{"compound": "RbMgCuTe2", "space_group": "I-4m2", "system": "uniaxial strain ∥ [110]: +3%", "method": "HSE", "calculated lowest direct bandgap [eV]": 2.567, "elastic strain energy [meV atom⁻¹]": 1.823, "axial stress under uniaxial loading (tensile positive) [GPa]": 0.666}
{"compound": "FePd8", "space_group": "I4/mmm", "system": "at the lattice parameters of FeAu8", "method": "r²SCAN", "electronic DOS in a window of about ±0.2 eV centered on the Fermi energy [states/eV per atom]": 0.907, "spin polarisation near the Fermi level [%]": -54.42, "largest single-site spin moment (m_max) [Bohr magnetons]": 3.579}
{"compound": "Al3Sb2As", "space_group": "Cmcm", "system": "uniaxial strain ∥ [001]: +1.2%", "method": "PET-MAD-S 1.6 (machine-learned potential)", "V/N [A^3/atom]": 21.8}
{"compound": "Al8AsPS4", "space_group": "Amm2", "method": "GGA-PBEsol", "V/N [A^3/atom]": 19.7}
{"compound": "SnCl3Br", "space_group": "Pmn21", "system": "at 2 GPa", "method": "r²SCAN+D3(BJ)", "V/N [A^3/atom]": 27.7}
{"compound": "MnFe6Al5", "space_group": "Cmmm", "method": "GGA-PBEsol", "formation energy from the elements [eV per atom]": -0.31}
{"compound": "C2Cl4N3P", "space_group": "Cmcm", "system": "at 4 GPa", "method": "HSE06+D3(BJ)", "calculated lowest direct bandgap [eV]": 4.575}
{"compound": "CsCl-type indium monoselenide", "method": "GW (G0W0 from PBEsol)", "electronic DOS in a window of about ±0.2 eV centered on the Fermi energy [states/eV per atom]": 0.380, "average Fermi velocity [10⁵ m/s]": 7.918}
{"compound": "Cu3SbSe4", "space_group": "Pc", "method": "HSE", "remark": "doubtful: it includes the strain energy of another functional's geometry", "formation energy from the elements [eV per atom]": -0.16, "experiment": "Cu3SbSe4 (I-42m): formation enthalpy -178.6 kJ/mol (powder, 298 K, EMF)"}
{"compound": "Ca2OsBiO6", "space_group": "R-3", "method": "MACE-MPA-0 (machine-learned potential)", "lowest optical phonon frequency at Γ (imaginary shown as negative) [1/cm]": 103.0}
{"compound": "K4Cd4As2BiSb", "space_group": "I4mm", "method": "r²SCANh", "calculated lowest direct bandgap [eV]": 0.825}
{"compound": "Ti3GaC", "space_group": "Pm-3m", "system": "+1.5% biaxial strain in the (001) plane", "method": "HSE", "V/N [A^3/atom]": 14.4}
{"compound": "Nb10PdPt", "space_group": "C2/m", "method": "r²SCAN", "V/N [A^3/atom]": 17.4}
{"compound": "Cs2FeH4", "space_group": "I4/mmm", "method": "GGA-PBEsol", "V/N [A^3/atom]": 23.1}
{"compound": "TaNb2Al12", "space_group": "Cm", "method": "GGA-PBEsol", "V/N [A^3/atom]": 16.7}
{"compound": "AuIn4", "space_group": "I41/a", "method": "MACE-MPA-0 (machine-learned potential)", "lowest optical phonon frequency at Γ (imaginary shown as negative) [1/cm]": 36.85}
{"compound": "C3H6N10Te3", "space_group": "P1", "system": "P = 2 GPa", "method": "rVV10", "electronic DOS in a window of about ±0.4 eV centered on the Fermi energy [states/eV per atom]": 0.151}
{"compound": "CaCoNiSi2", "space_group": "P42/mmc", "method": "SevenNet-0 (machine-learned potential)", "V/N [A^3/atom]": 15.2}
{"compound": "LaAlSe3", "space_group": "Pm-3m", "method": "r²SCAN", "V/N [A^3/atom]": 23.8}
{"compound": "W2ReSSe5", "space_group": "Cm", "system": "biaxially strained by -3% in the (001) plane", "method": "rev-vdW-DF2", "electronic DOS in a window of about ±0.2 eV centered on the Fermi energy [states/eV per atom]": 0.335, "elastic strain energy [meV atom⁻¹]": 22.35, "mean in-plane stress σ∥ (positive = tensile) [GPa]": -6.354}
{"compound": "Ti6Al2O", "space_group": "Fm-3m", "method": "GGA-PBEsol", "Voigt–Reuss–Hill shear modulus [GPa]": 64.05, "aggregate Young's modulus Y (VRH) [GPa]": 167.2, "C11 [GPa]": 183.3, "C12 [GPa]": 123.1, "C44 [GPa]": 105.5, "VRH Poisson's ratio": 0.305}
{"compound": "Co2Pt2NiAl", "space_group": "C2/m", "system": "uniaxial strain ∥ [001]: -3%", "method": "EAM (force field)", "elastic strain energy [meV atom⁻¹]": 6.211, "axial stress under uniaxial loading (tensile positive) [GPa]": -5.246}
{"compound": "InGa5AsSb5", "space_group": "P3m1", "system": "uniaxial strain ∥ [0001]: -1.2%", "method": "r²SCAN-L", "calculated lowest direct bandgap [eV]": 0.181}
{"compound": "Ag2GeSTe2", "space_group": "Cmc21", "system": "uniaxial strain ∥ [100]: +1.6%", "method": "B1WC", "calculated band gap Eg [eV]": 0.71}
{"compound": "Y4HfTi3O14", "space_group": "R-3m", "method": "SevenNet-0+D3(BJ) (machine-learned potential)", "formation energy from the elements [eV per atom]": -3.49}
{"compound": "Ba2UMnS6", "space_group": "Fm-3m", "system": "uniaxial strain ∥ [110]: +1.5%", "method": "GGA-PBEsol", "calculated density [g cm⁻³]": 5.281, "average nearest-neighbor distance ⟨dNN⟩ [Å]": 2.625, "distance from uranium to the closest atom in its first coordination shell [Å]": 2.513, "distance from U to its farthest first-shell neighbor [Å]": 2.523, "mean ε_trans [%]": -0.462}
{"compound": "CsCl-type barium monoxide", "space_group": "Pm-3m", "method": "GGA-PBEsol", "harmonic average of the effective mass of holes over crystal directions [mₑ]": 0.800}
{"compound": "MnGeN2 (manganese germanium nitride)", "space_group": "P63/mmc", "method": "r²SCAN", "polycrystalline transverse sound velocity [km/s]": 4.480, "θD^el [K]": 671.0}
{"compound": "CsK2AsO4", "space_group": "I-42m", "method": "rSCAN", "remark": "doubtful", "harmonic average of the effective mass of holes over crystal directions [mₑ]": 3.841}
{"compound": "LaYCu4Si4", "space_group": "Cmmm", "method": "HISS", "electronic DOS in a window of about ±0.2 eV centered on the Fermi energy [states/eV per atom]": 0.192}
{"compound": "Mg3Pb3Cu4In4", "space_group": "C2/m", "system": "C2/m chemical order, 100% hetero-pairs", "method": "GGA-PBEsol", "calculated band gap Eg [eV]": 0.00}
{"compound": "Cr3Ir7", "space_group": "C2/m", "method": "r²SCAN", "electronic DOS in a window of about ±0.2 eV centered on the Fermi energy [states/eV per atom]": 0.693, "spin polarisation near the Fermi level [%]": 41.20, "largest single-site spin moment (m_max) [Bohr magnetons]": 2.610}